With HSE06+D3(BJ), we obtain for Mg2CdHg3O6 (R3) a computed bandgap energy of 0.73 eV.
With SevenNet-l3i5 (machine-learned potential), we obtain for YNbO4 (P2/c) a Hill shear modulus of 59.13 GPa, a Hill-averaged Young's modulus of 155.5 GPa, a Poisson's ratio νH in the Hill approximation of 0.315, an aggregate compressional wave velocity VP of 6.383 km s⁻¹, a polycrystalline shear wave velocity of 3.319 km s⁻¹ and an elastic-constant Debye temperature TD of 474.3 K.
Calculations on a 2D sheet of ordered SnS0.5Se0.5 (constrained to the Ge2SSe lattice) with DFT (PBEsol) yield an ionization potential (IP) of 4.22 eV.
With AM05, we obtain for HfZr2SiO8 (C2/m) (-2% axial strain in the [100] direction) a computed bandgap energy of 2.57 eV.
With DFT (r2SCAN), we obtain for cubic Ag2O (Pn-3m) an average volume per atom of 17.9 Å3/atom. Measurements on it find a volume of 17.50 Å³/atom (diffraction).
With DFT (r2SCAN), we obtain for AlGaS2Te (Imm2) a hole effective mass (harmonic mean over directions) of 1.681 mₑ.
Calculations on MgSnGe2N4 (Cm) with SevenNet-0 (machine-learned potential) yield an average volume per atom of 14.0 Å3/atom.
With DFT (PBEsol), we obtain for GeYInSe4 (I-4m2) (constrained to the GeBiInSe4 lattice) an average distance from each atom to its closest neighbor of 2.775 Å and an average Y-site bond length (6 nearest neighbors) of 2.837 Å.